{"formula": "RbGaI₂", "sg": "R3̄m, rhombohedral", "xc": "r2SCAN+rVV10", "atomic volume [Å³/atom]": 41.5}
{"formula": "Cs₂KMg₂I₇", "sg": "I4/mmm, tetragonal", "xc": "r2SCAN+rVV10", "shortest Mg–I distance [angstrom]": 2.86, "shortest Cs–I distance [angstrom]": 3.81, "shortest K–I distance [angstrom]": 3.99}
{"formula": "AuTeBr₈", "sg": "P1̄, triclinic", "xc": "r2SCAN+rVV10", "5d orbital population per Au atom (occupied states)": 9.2, "DOS-weighted average of E − E_VBM over occupied Au 5d states [eV]": -4.05, "5s orbital population per Te atom (occupied states)": 1.9, "DOS-weighted average of E − E_VBM over occupied Te 5s states [eV]": -11.30, "5p orbital population per Te atom (occupied states)": 2.9, "4p orbital population per Br atom (occupied states)": 5.2}
{"formula": "Rb₃NaMn₂Br₉", "sg": "P3̄m1, trigonal", "xc": "HSE06", "calculated Eg (one spin channel) [eV]": 4.45}
{"formula": "MgMn₄Ta₄Nb₄O₂₄", "sg": "P1, triclinic", "xc": "r2SCAN+U", "elastic tensor component C45 [GPa]": -2.0, "elastic tensor component C46 [GPa]": 7.8, "elastic tensor component C56 [GPa]": 2.5}
{"formula": "CrRh4Ir", "sg": "Cmmm", "xc": "r2SCAN", "colour parameter L*": 89, "CIELAB red-green coordinate a*": 1, "CIELAB b*": 2, "CIELAB chroma": 2}
{"formula": "Ba₂HgSbP", "sg": "P2₁/m, monoclinic", "xc": "r2SCAN+rVV10", "shortest Hg–P distance [angstrom]": 2.47, "shortest Hg–Sb distance [angstrom]": 2.84, "shortest Ba–P distance [angstrom]": 3.04}
{"formula": "NaLiUBr₆", "sg": "P3̄1c, trigonal", "xc": "r2SCAN+U", "magnetization [T]": 0.083}
{"formula": "ZrMnSi₂", "sg": "Pbam, orthorhombic", "xc": "r2SCAN", "elastic tensor component C44 [GPa]": 101, "elastic tensor component C55 [GPa]": 117, "elastic tensor component C66 [GPa]": 102}
{"formula": "BaSr₂SnO₅", "sg": "Immm, orthorhombic", "xc": "r2SCAN", "elastic tensor component C11 [GPa]": 213, "elastic tensor component C12 [GPa]": 44.6, "elastic tensor component C13 [GPa]": 71.2, "elastic tensor component C22 [GPa]": 200, "elastic tensor component C23 [GPa]": 58.1, "elastic tensor component C33 [GPa]": 226}
{"formula": "Cu₃InTiTe₄", "sg": "P2₁/m, monoclinic", "xc": "HSE06", "calculated direct gap Eg^dir [eV]": 1.42, "calculated band gap including spin-orbit coupling [eV]": 0.93, "calculated minimum vertical band gap in the presence of SOC [eV]": 1.40}
{"formula": "LiAgCaI₄", "sg": "Imma, orthorhombic", "xc": "r2SCAN+rVV10", "shortest Ag–I distance [angstrom]": 2.78, "shortest Li–I distance [angstrom]": 2.97, "shortest Ca–I distance [angstrom]": 3.10}
{"formula": "ScIr₂Ga", "sg": "P4/mmm, tetragonal", "xc": "r2SCAN", "D(EF) with spin-orbit interaction [per eV per atom]": 0.15}
{"formula": "hexagonal Fe₇C₃", "xc": "r2SCAN", "shear modulus μ [GPa]": 97.7, "modulus of elasticity [GPa]": 259, "transverse contraction ratio": 0.32, "density [g/cc]": 7.77, "K [GPa]": 244, "A^U": 0.06, "expt.": "density = 7.61 g/cm³ (hexagonal, 300 K), bulk modulus = 201 GPa (hexagonal, ferromagnetic, 300 K, powder XRD in diamond-anvil cell and multi-anvil press)"}
{"formula": "ordered FeSe₀.₅S₁.₅", "sg": "Pm, monoclinic", "xc": "r2SCAN + SOC", "valence-band spin splitting Δv [meV]": 4, "CB spin splitting [meV]": 0.00}
{"formula": "sodium hexafluoroiridate(IV) (Na₂IrF₆)", "sg": "P4₂/mnm, tetragonal", "xc": "HSE06", "calculated direct gap Eg^dir [eV]": 2.10}